tetragonal Sb2TaReO8 (I-4, no. 82)
functional: GGA-PBE
volume: 13.2 Å³ per atom

trigonal Sn2GeSeTe2 (P3m1, no. 156)
functional: LDA
remark: without LO-TO splitting
highest zone-center phonon: 164 cm⁻¹

tetragonal Pb2ZrSnO6 (P4mm, no. 99)
functional: SevenNet-0 (machine-learned potential)
formation energy: -1.95 eV per atom

tetragonal LaSi2NbO8 (I-4m2, no. 119), +2.25% (001) biaxial strain, out-of-plane dimension fixed
functional: GGA-PBE
mean distance to the nearest neighbour: 1.770 Å
shortest distance from La to its first shell of neighbours: 2.413 Å
longest distance from La to its first shell of neighbours: 2.468 Å

monoclinic K3Na3Cu6As4 (Cm, no. 8), biaxial ε_∥ = -2.25%, (001) plane
functional: PBE+D3
hole mass (harmonic mean over directions): 0.418 m_e

monoclinic Y2Sc3InAs6 (Cm, no. 8)
functional: r²SCAN
density of states within about 0.4 eV of the Fermi level: 0.156 states/eV per atom

rhombohedral potassium lutetium sulfide (KLuS2) (R-3m, no. 166), under 2 GPa
functional: r²SCAN
remark: without LO-TO splitting
highest zone-center phonon: 296 cm⁻¹
measured: KLuS2 (R-3m) at ambient pressure: highest zone-centre phonon = 287 cm⁻¹ (single crystal, 300 K, Raman)

monoclinic VCuCl2F (C2/m, no. 12), under 3 GPa
functional: BLYP
largest spin moment on one atom: 2.643 μB

orthorhombic elemental tin (Sn) (Cmcm, no. 63)
functional: LDA
density of states within about 0.4 eV of the Fermi level: 0.101 states/eV per atom

trigonal titanium(IV) selenide (TiSe2) (P-3m1, no. 164), using the SnSe2 cell parameters
functional: optB88-vdW
mean Fermi velocity: 1.757 10⁵ m/s

Li2BiNbO6 (Amm2)
functional: GGA-PBE
remark: doubtful
hole mass (harmonic mean over directions): 3.237 m_e

cubic Ni2MgSn (Fm-3m, no. 225)
functional: GGA-PBEsol
bulk modulus: 129 GPa

cubic tellurium (Te) (Pm-3m, no. 221), biaxial ε_∥ = -1.2%, (001) plane
functional: GGA-PBE
density: 6.589 g/cm³
mean distance to the nearest neighbour: 3.161 Å
shortest distance from Te to its first shell of neighbours: 3.161 Å
longest distance from Te to its first shell of neighbours: 3.219 Å
strain normal to the (001) plane: 0.628 %
measured: unstrained Te (P3121): density = 6.247 g/cm³ (293 K, X-ray)

rhombohedral Bi4S3Te3 (R3m, no. 160), biaxial ε_∥ = +1%, (0001) plane
functional: PBE0
calculated band gap: 1.10 eV
measured: unstrained Bi2Te1.5S1.5 (alloy, R-3m): band gap = 0.2 eV (ARPES at 10-80 K)

orthorhombic Ag4Ga7Al (Amm2, no. 38)
functional: WC
formation energy: 0.03 eV per atom

SnGe3O8 (Immm)
functional: GLLB-SC
electron effective mass: 0.26 electron masses